revPBE+D3 run on pyrite-type PtSb2 (Pa-3) finished: energy of formation = -0.5 eV/atom; vs measured: formation enthalpy -159.6 kJ/mol (powder, high-temperature direct synthesis calorimetry)
optB86b-vdW run on ZnWO4 (P2/c) finished: energy of formation = -2.1 eV/atom; vs measured: formation enthalpy -2.2003 eV/atom (monoclinic, 298 K)
vdW-DF3-opt2 run on akimotoite (MgSiO3) finished: volume = 9 Å³/atom; vs measured: volume 8.75 Å³/atom (diffraction)
r2SCAN run on CsCl-type TmCd finished: volume = 25 Å³/atom; vs measured: volume 24.21 Å³/atom (diffraction)
r²SCANh run on Ba(N3)2 (P21/m) (remark: of the electrons alone, at long wavelengths) finished: refractive index = 1.69, birefringence = 0.304
r²SCAN+rVV10 run on pyrochlore KOs2O6 finished: longitudinal speed of sound = 5.91 km/s, transverse speed of sound = 3.46 km/s, Debye temperature = 471 K; vs measured: Debye temperature 280 K (β-pyrochlore)
BLYP run on rock-salt SrSe (remark: of the electrons alone, at long wavelengths) finished: refractive index = 2.22, birefringence = 0.000; vs measured: refractive index 2.22 (at 589 nm)
PBEsol run on γ′-Ni3Al finished: isotropic shear modulus = 97.0 GPa, isotropic Young's modulus = 251 GPa, isotropic Poisson's ratio = 0.295, elastic constant C11 = 274 GPa, elastic constant C12 = 170 GPa, elastic constant C13 = 170 GPa; vs measured: shear modulus 77 GPa (γ', polycrystalline average), Young's modulus 201 GPa (γ', polycrystalline average), Poisson's ratio 0.305 (polycrystal, 298 K), C11 230 GPa (L1_2, extrapolated to 0 K), C12 149 GPa